Simulation summary

Crystal  Space group  System  measured  Functional  Remark  Result
Ag2In  P6_3/mmc  -  -  r2SCAN  -  average volume per atom 19.1 Å³/atom
Tl2BrI  P4/mmm  -  -  BLYP  -  orientationally averaged effective hole mass (harmonic average) 0.489 mₑ; isotropic shear modulus μ (Hill approximation) 5.96 GPa; Young's modulus (Voigt–Reuss–Hill average) 15.59 GPa; elastic stiffness constant C11 21.33 GPa; elastic stiffness constant C12 13.63 GPa
Ti2CrN3  C2/m  [010]–[001] shear strain: +4.5%  -  PET-OMat-S (machine-learned potential)  -  E_strained − E_unstrained 7.296 meV atom⁻¹; shear stress component 5.869 GPa
InVSe4  Pmn2_1  -  -  PBE+D3(BJ)  -  lattice parameter along the a axis 3.465 angstrom; cell parameter along the b axis 6.736 angstrom; c lattice constant 11.29 angstrom; density 6.066 g/cm3; average nearest-neighbor distance 2.513 angstrom; shortest center-to-vertex distance in the V coordination polyhedron 2.402 angstrom
MgAl2SiO6  P-3m1  -  -  GW (G0W0 from PBEsol)  -  calculated lowest direct bandgap 4.046 eV
HfZrCN  R3m  under biaxial strain of -3% in the (0001) plane  -  PBE  -  D(E) averaged from about 0.2 eV below to about 0.2 eV above EF 0.240 states/eV per atom; Fermi velocity averaged over the Fermi surface 8.533 10⁵ m/s
SnSi5C6  C2  -  -  GFN1-xTB (tight binding)  without LO-TO splitting  highest-frequency Γ mode without LO–TO splitting 780 cm^-1
ordered In0.75Al0.25N  P3m1  -  -  WC  doubtful: the gap is so narrow that the bands may be crossed or inverted  calculated lowest direct bandgap 0.116 eV
Cs2AuInBr6  Fm-3m  -  -  PBE+D3  without LO-TO splitting  highest-frequency Γ mode without LO–TO splitting 150 cm^-1
SrMn2As2  P-3m1  under biaxial strain of -1.6% in the (0001) plane  SrMn2As2 (P-3m1): ordered moment 3.6 μB (for Mn, give or take 0.2, at 5 K, by neutron diffraction, on a single crystal)  PBE  -  highest spin moment of any atom 3.508 μB; E_strained − E_unstrained 4.606 meV atom⁻¹; average of the two in-plane principal stresses (tension taken as positive) -1.739 GPa
BaSrZr2O6  Amm2  -  -  PET-OMat-S (machine-learned potential)  -  average volume per atom 14.9 Å³/atom
Ga2Al2P3As  Pm  -  -  PBEsol  -  average volume per atom 20.9 Å³/atom
NaBiHf2O6  P4mm  -  -  PBE  -  average volume per atom 14.3 Å³/atom
ordered HgS0.625Se0.375  P3m1  under uniaxial strain of +1.6% in the [0001] direction, other dimensions fixed  -  PET-OMAD-S (machine-learned potential)  -  E_strained − E_unstrained 1.853 meV atom⁻¹; applied uniaxial stress (σ > 0 for tension) 1.379 GPa
ordered CdSe0.5S0.5  P-4m2  under uniaxial strain of +2% in the [100] direction, other dimensions fixed  -  CHGNet 0.3.0+D3(BJ) (machine-learned potential)  without LO-TO splitting  highest-frequency Γ mode without LO–TO splitting 212 cm^-1
ordered Si0.5Ge0.5  Ama2  -  -  GW (G0W0 from PBE)  -  calculated lowest direct bandgap 0.935 eV
cuprous selenide (Cu2Se)  Pn-3m  -  Cu2Se (cubic, Fm-3m): band gap 1.4 eV (indirect)  HSE06  -  calculated band gap 2.99 eV
Pd5NiSi3  Amm2  -  -  LDA  -  D(E) averaged from about 0.2 eV below to about 0.2 eV above EF 0.223 states/eV per atom
chromium gallium carbide MAX phase  P6_3/mmc  +3% [1-100] uniaxial strain  -  PBEsol  -  avg. transverse strain εT -0.684 %
Sc2S2Se  I-4m2  -  -  LDA  doubtful: the cell is unstable against strain in DFT  elastic stiffness constant C11 108.1 GPa; elastic stiffness constant C12 44.46 GPa; elastic stiffness constant C13 54.16 GPa; elastic stiffness constant C33 168.6 GPa; elastic stiffness constant C44 -78.85 GPa
Zn3S2Se  P6_3mc  -  -  PBEsol+D3(BJ)  -  average volume per atom 19.7 Å³/atom
MgZnGe2Sb4  I-4  -  -  MACE-MPA-0 (machine-learned potential)  -  elastic stiffness constant C44 15.49 GPa
GaBPAs  R3m  -  -  HSE06@PBE  -  calculated lowest direct bandgap 1.959 eV
Ti3Te4  C2/m  +0.5% biaxial strain in the (001) plane  -  PBE  -  longest Ti–X distance (X = first-shell neighbor) 3.430 angstrom; out-of-plane strain normal to (001) -0.265 %